Computed values

Task: estimate the DFT-HSE06 result for V3In (P63/mmc) (remark: doubtful: the average over energy may be far from the value at the Fermi level itself, and can even change the other way).
Answer: DOS near EF (about ±0.2 eV) 0.741 states/eV per atom

Q: What does HSE06+D3 give for C2N4O4S3 (C2/c) (ε_biax = -3% in the (001) plane)?
A: The cell volume per atom is 15 Å3/atom.
In the lab, unstrained C2N4O4S3 (C2/c) shows a volume of 15.61 Å³/atom (293 K, diffraction).

Task: estimate the optB88-vdW result for PdTe (Fm-3m) (+0.5% biaxial strain in the (001) plane).
Answer: DOS near EF (about ±0.2 eV) 0.662 states/eV per atom, mean magnitude of the group velocity on the Fermi surface 9.054 10⁵ m/s, strain energy 0.746 meV per atom and average in-plane normal stress (+ tensile, − compressive) 1.004 GPa

Q: What does DFT-r2SCAN give for AgCu2 (Cmcm)?
A: The lattice constant a is 8.604 Å, the unit-cell parameter b is 4.384 Å, the lattice constant c is 4.285 Å, the density ρ is 9.656 g/cm3, the mean nearest-neighbour (NN) spacing is 2.532 Å and the shortest Cu nearest-neighbour distance is 2.488 Å.

Q: What does DFT-r2SCAN give for BiTe (bismuth monotelluride) (Fm-3m)?
A: The DOS near EF (about ±0.2 eV) is 0.779 states/eV per atom and the mean magnitude of the group velocity on the Fermi surface is 12.13 10⁵ m/s.

Task: estimate the HSEsol result for TaMnAu6 (C2/m).
Answer: net magnetization 0.6 μB per atom

Q: What does DFT-r2SCAN give for Cu2SiSe3 (Cc) ((010) biaxial strain, ε∥ = +2.25%, ε⊥ = 0) (remark: doubtful)?
A: The strain energy is 9.725 meV per atom.

Q: What does DFT-HSE06 give for ScCuF6 (R-3m)?
A: The calculated electronic band gap is 2.8 eV.

Task: estimate the DD-RSH-CAM result for alpha-carbon monoxide (P213) (-3.6% uniaxial deformation along [001]) (remark: doubtful: the cells may differ in a second way, such as a distortion that only some of them made, so their differences needn't come from the stated change).
Answer: calculated minimum direct band gap 12.86 eV

Task: estimate the SevenNet-0+D3(BJ) (machine-learned potential) result for Pb2AlNbO6 (Fm-3m) (+2.4% uniaxial deformation along [110]).
Answer: cell volume per atom 12 Å3/atom

Q: What does DFT-PBEsol give for Pt2ZnSi2 (C2/m)?
A: The DOS near EF (about ±0.2 eV) is 0.284 states/eV per atom, the isotropic shear modulus μ (Hill approximation) is 60.73 GPa, the Hill-averaged Young's modulus is 161.9 GPa, the isotropic Poisson ratio (VRH) is 0.333, the polycrystalline longitudinal elastic wave velocity vl is 4.759 km s⁻¹ and the polycrystalline transverse sound velocity is 2.382 km s⁻¹.

Task: estimate the HISS result for TaW3Cu2 (Cmmm) (+3% uniaxial strain along [010]).
Answer: calculated electronic band gap 0.0 eV